{"formula": "AcAl₂(311) surface", "sg": "Fd-3m", "xc": "DFT-r2SCAN", "surface energy [J/m^2]": 1.0}
{"formula": "Rb₂CaSe₂", "sg": "Ibam", "xc": "r2SCAN+rVV10", "enthalpy of formation [eV/atom]": -1.6}
{"formula": "TiV₂ZnC₂", "sg": "P-6m2", "xc": "DFT-r2SCAN", "volume [Å^3/atom]": 11}
{"formula": "SrPd", "sg": "Fm-3m", "xc": "r2SCAN+rVV10", "net spin moment [μ_B/atom]": 0.0}
{"formula": "Sc2Se2S", "sg": "Fddd", "xc": "r2SCAN+rVV10", "bulk modulus K [GPa]": 58}
{"formula": "ZnZrO3", "sg": "R-3", "xc": "DFT-r2SCAN", "enthalpy of formation [eV/atom]": -2.8}
{"formula": "Li₄Mg₂Mn₂Sc₃AlO₁₂", "sg": "C2", "xc": "r2SCAN+U", "volume [Å^3/atom]": 10}
{"formula": "La₃Nb₃O₁₁", "sg": "Pnnn", "xc": "DFT-r2SCAN", "enthalpy of formation [eV/atom]": -3.3}
{"formula": "Ni₁₁OsP₄", "sg": "P1", "xc": "DFT-r2SCAN", "enthalpy of formation [eV/atom]": -0.4}
{"formula": "SrYMgTaO₆(11-2) surface", "sg": "P-1", "xc": "DFT-r2SCAN", "surface energy [J/m^2]": 1.4}
{"formula": "Nb₂PSe₂(10-1) surface", "sg": "P2₁/m", "xc": "DFT-r2SCAN", "surface energy [J/m^2]": 0.4}
{"formula": "Ba4Cu3O6(O2)", "sg": "R3m", "xc": "r2SCAN+U", "enthalpy of formation [eV/atom]": -1.9}
{"formula": "Al₈C₃N₄(0001) surface", "sg": "R-3m", "xc": "DFT-r2SCAN", "work function [eV]": 3.7}
{"formula": "La₂GaAlN₄", "sg": "I-4", "xc": "DFT-r2SCAN", "enthalpy of formation [eV/atom]": -1.2}
{"formula": "NdTaO₄", "sg": "I222", "xc": "DFT-r2SCAN", "area-weighted mean surface energy from the Wulff construction [J/m^2]": 0.72, "largest {hkl} Wulff area fraction [%]": 56, "ECS flatness": 1.3, "elongation of the Wulff shape": 1.07, "sphericity of the equilibrium crystal shape": 0.86, "nanoparticle formation energy (size 5 nm) [eV/atom]": -3.321}
{"formula": "Co₂O(PO₄)", "sg": "I4₁/amd", "xc": "DFT-r2SCAN", "volume [Å^3/atom]": 11}
{"formula": "RuNbO4", "sg": "I41md", "xc": "DFT-r2SCAN", "elongation of the Wulff shape": 1.31, "ECS flatness": 1, "largest {hkl} Wulff area fraction [%]": 54, "area-weighted mean surface energy from the Wulff construction [J/m^2]": 1.26, "nanoparticle formation energy (size 5 nm) [eV/atom]": -1.996, "sphericity of the equilibrium crystal shape": 0.89}
{"formula": "KTaO3", "sg": "Pm-3m", "xc": "DFT-PBEsol", "volume [Å^3/atom]": 13, "measured": "volume 12.69 Å³/atom (298 K, diffraction)"}
{"formula": "Ta₂Co₃Ge", "sg": "P6₃/mmc", "xc": "DFT-r2SCAN", "calculated density [g/cm3]": 13.07, "formation energy with respect to competing phases [meV/atom]": 77, "cohesive energy E_c [eV/atom]": 5.89, "total density of states (TDOS) at E_F [per eV per atom]": 0.89}
{"formula": "BeSiSb₂", "sg": "I-42d", "case": "Hᵢ center", "xc": "r2SCAN+rVV10, against HSE06's band edges", "donor level below the CBM [eV]": 0.56, "acceptor energy level E_A measured from the top of the valence band [eV]": 0.36, "ionisation energy of the defect's deepest level with respect to the closer band edge [eV]": 0.36, "defect formation energy of interstitial hydrogen in the +1 charge state for E_F at the top of the valence band [eV]": 1.61}
{"formula": "Mg₂HfTiO₆", "sg": "R3", "xc": "DD-r2SCANH with spin-orbit coupling", "computed energy gap [eV]": 6.6}
{"formula": "SrNd₂Ga₂O₇", "sg": "Cc", "xc": "DFT-r2SCAN", "G-modulus [GPa]": 78.2, "elastic modulus [GPa]": 201}
{"formula": "Mg₁₁Mn₆Fe₆O₃₂", "sg": "R32", "xc": "r2SCAN+U", "bulk modulus K [GPa]": 161}
{"formula": "Ba3Y2MoO9", "sg": "P-1", "xc": "DFT-r2SCAN", "volume [Å^3/atom]": 15}